In the lab, ZrTiO4 (alloy, Pbcn) shows a band gap of 3.65 eV (diffuse reflectance at room temperature). With GLLB-SC, we obtain for ZrTiO4 (space group I-4m2) (1 + 1 superlattice) a theoretical band gap of 4.47 eV. Calculations on Al2MgSe4 (space group No. 111) with HSE06 yield a theoretical band gap of 3.08 eV. With vdW-DF3-opt1, we obtain for AuTaZr2 (space group No. 123) a theoretical band gap of 0.00 eV. With PBEsol, we obtain for TiTa (space group No. 187) (superlattice with 3/3 periodicity) a theoretical band gap of 0.00 eV.